Task: estimate the PET-OMat-S (machine-learned potential) result for IrPt3Rh4 in R-3m (at 4.5 GPa) (remark: without LO-TO splitting).
Answer: highest-frequency Γ mode without LO–TO splitting 231 cm^-1

Q: What does DFT (r2SCAN) give for Be₄GeSn in R-3m, #166?
A: The crystal density is 4.334 g/cm3, the ⟨d_NN⟩ is 2.356 Å, the unit cell dimension a is 3.933 Å, the lattice parameter c is 19.52 Å and the average distance from the Be site to its first coordination shell is 2.555 Å.

Task: estimate the DFT-LDA result for SnHgS2 in P3m1 (remark: doubtful: it relaxed to a cell whose proportions differ from the given one's by over 8%; without LO-TO splitting).
Answer: highest-frequency Γ mode without LO–TO splitting 342 cm^-1

Task: estimate the DFT-LDA result for Ca₂IrZn₆ in P-3m1, #164 (remark: doubtful).
Answer: DOS near E_F (about ±0.2 eV) 0.327 states/eV per atom

Q: What does DFT (PBEsol) give for Ta₄Hf₃NbC₄ in P1, #1?
A: The bulk modulus K is 216 GPa.

Task: estimate the r2SCAN-L result for WMo3 in Immm.
Answer: DOS near E_F (about ±0.4 eV) 0.597 states/eV per atom

Q: What does DFT (PBEsol) give for V₂MoO₈ in Cm, #8?
A: The ΔE_f is -2.18 eV/atom.

Task: estimate the PET-MAD-S 1.6+D3(BJ) (machine-learned potential) result for In₄AlGaP₂As₄ in Cm, #8 ((001) plane strained biaxially by +0.75%).
Answer: strain energy per atom 1.162 meV atom⁻¹ and ⟨σ_∥⟩ (tension positive) 0.978 GPa

Task: estimate the optB88-vdW result for InAl₄Sb₃As₂ in R3m, #160.
Answer: calculated VBM–CBM gap 0.41 eV

Experimentally, NiSi (Pnma) has a volume of 12.09 Å³/atom (diffraction).
Task: estimate the HSE12s result for MnP-type NiSi (remark: doubtful: it relaxed to a cell whose proportions differ from the given one's by over 8%).
Answer: V/N 11.7 A^3/atom

Task: estimate the DFT (PBEsol) result for WAl in P-6m2, #187.
Answer: DOS near E_F (about ±0.2 eV) 0.603 states/eV per atom, average v_F 6.425 10⁵ m/s, Voigt–Reuss–Hill shear modulus 47.04 GPa, Young's modulus (Voigt–Reuss–Hill average) 131.4 GPa, elastic stiffness c11 275.5 GPa and elastic stiffness c12 258.2 GPa

Task: estimate the r2SCAN+D3(BJ) result for LiTaO₂ in P6₃/mmc, #194 (remark: without LO-TO splitting).
Answer: highest-frequency Γ mode without LO–TO splitting 705 cm^-1

Task: estimate the DFT (r2SCAN) result for Pb₅Te₃SSe in Cm, #8.
Answer: V/N 32.3 A^3/atom

Task: estimate the optB86b-vdW result for BaHfN₂ in I-42d, #122.
Answer: V/N 18.9 A^3/atom

Q: What does rVV10 give for Au₂BrI in P-42₁m, #113 (-1% axial strain in the [110] direction) (remark: without LO-TO splitting)?
A: The highest-frequency Γ mode without LO–TO splitting is 213 cm^-1.

Task: estimate the TPSS result for Ca₂Rh₃As in R-3m, #166 (remark: doubtful: it includes the strain energy of another functional's geometry).
Answer: ΔE_f -0.62 eV/atom